DFT results

Measurements on ZnS (phase not stated) find a hole mobility of 10 cm²/(V s) (single crystal, 300 K) and a hole mobility of 10 cm²/(V s) (300 K, high purity). Measurements on ZnS (β, zincblende, F-43m) find a hole mobility of 10 cm²/(V s). According to PBEsol on HSE06 bands + spin-orbit coupling, wurtzite ZnS has a basal-plane hole mobility at 300 K of 46.13 cm²/Vs, a hole mobility along the c axis at 300 K of 30.81 cm²/Vs, a hole mobility parallel to the applied stress at 300 K of 30.81 cm²/Vs and a mean hole mobility transverse to the applied stress at 300 K of 46.13 cm²/Vs. At the Stillinger-Weber (force field) level, tetragonal ordered ZnS0.5Te0.5 [P-4m2] (under biaxial strain of +2.4% in the (001) plane) shows a cell volume per atom of 24.6 Å3/atom. According to rSCAN, trigonal ordered Ga0.5Al0.5N [P3m1] (biaxially strained by +3% in the (0001) plane, cell otherwise fixed) has a calculated Eg^dir of 2.919 eV. Experimentally, La (P63/mmc) has a shear modulus of 14.3 GPa (α, dhcp) and a Young's modulus of 36.6 GPa (298 K). According to GGA-PBEsol, dhcp La [P63/mmc] has an electronic DOS in a window of about ±0.2 eV centered on the Fermi energy of 1.497 states/eV per atom, a GH of 18.75 GPa, an E_VRH of 45.79 GPa, a single-crystal elastic constant C11 of 55.56 GPa, a single-crystal elastic constant C12 of 17.93 GPa and a single-crystal elastic constant C13 of 9.11 GPa. At the PET-OMAD-S+D3(BJ) (machine-learned potential) level, rhombohedral ordered Ge0.5Si0.5C [R3m] (under biaxial strain of +3% in the (0001) plane) shows a strain-induced change in total energy of 30.61 meV/atom and a ⟨σ∥⟩ (tension positive) of 13.20 GPa. In the lab, ZnO (zinc-blende, F-43m) at ambient pressure shows a = 4.47 Å. In the lab, ZnO (zincite, P63mc) at ambient pressure shows a density of 5.61 g/cm³. According to GGA-PBEsol, zinc-blende ZnO (at 2 GPa) has a unit-cell edge length a of 4.539 Å, a D_calc of 5.782 g cm⁻³, a ⟨dNN⟩ of 1.965 Å, a minimum first-shell distance around Zn of 1.965 Å, a largest Zn–ligand distance in the first coordination shell of 1.965 Å and a relative change in volume ΔV/V0 of -1.316 %. According to GGA-PBEsol, tetragonal Al4Sr [I4/mmm] has a single-crystal elastic constant C33 of 126.5 GPa, a single-crystal elastic constant C44 of 18.05 GPa, a VRH Poisson's ratio of 0.322, an aggregate compressional wave velocity VP of 5.454 km/s, a polycrystalline transverse sound velocity of 2.796 km/s and a θD from the mean sound velocity of 334.0 K. When unstrained AlLi (NaTl type, Fd-3m) is measured, the band gap is 0 eV (metallic, no gap). At the PBE+D3(BJ) level, NaTl-type AlLi (-2% axial strain in the [110] direction) shows a calculated band gap Eg of 0.00 eV. At the r²SCAN level, trigonal WTaC [P3m1] (keeping the TaNbC lattice) shows a ρλ perpendicular to the c-axis of 11.58 10⁻¹⁶ Ω m² and a ρ0 × λ (∥ c) of 10.15 10⁻¹⁶ Ω m². In the lab, unstrained CdTe (F-43m) shows a volume of 34.01 Å³/atom (diffraction). At the GGA-PBEsol level, CdTe (under biaxial strain of -1% in the (001) plane) shows a cell volume per atom of 34.0 Å3/atom. According to r²SCAN, tetragonal AlB2N2P [I-4m2] has an electron effective mass m* of 0.35 m0. When GaAs (F-43m) at ambient pressure is measured, the volume is 22.59 Å³/atom (diffraction). At the Tersoff (force field) level, GaAs (at 3 GPa) shows a cell volume per atom of 21.7 Å3/atom.